Crystal & Symmetry & Case & experimental value & Method & Remark & Result \\
\hline
Ag2 O3 & Fdd2, No. 43 & - & - & DFT-PBEsol & - & hole mass (harmonic mean over directions) 2.782 m_e \\
Rb2MnCl4 & I4/mmm & - & volume 29.40 Å³/atom (diffraction) & DFT (LDA) & not the ground state & volume 27 Å³ per atom \\
Y2Pt2NiPdIn2 & P3m1 & 1 + 1 superlattice & - & DFT (LDA) & doubtful: it includes the strain energy of another functional's geometry & energy of formation -0.8 eV per atom \\
CsSbTe2 & R3m & - & - & DFT-HSE06 & - & calculated band gap 1.1 eV \\
Ag1 Pd2 Sn1 & Fm-3m, No. 225 & - & - & PET-MAD-S 1.6 (machine-learned potential) & - & shear modulus (Hill average) 23.14 GPa; Young's modulus (Hill average) 65.44 GPa; elastic constant C11 132.8 GPa; elastic constant C12 124.6 GPa; elastic constant C44 59.02 GPa; highest zone-centre vibration of the computed cell 163.1 cm⁻¹ \\
Au5 Cr1 & Cmmm, No. 65 & - & - & DFT-r2SCAN & - & net moment 0.7 μB per atom \\
SnGeSe4 & P2221 & 2 + 2 superlattice & - & DFT-PBEsol & doubtful & mean electronic relative permittivity 8.235; long-wavelength refractive index (mean over directions) 2.870 \\
Ni1 Zn3 & I4/mmm, No. 139 & - & - & vdW-DF3-opt2 & - & density of states within about 0.4 eV of the Fermi level 0.299 states/eV per atom \\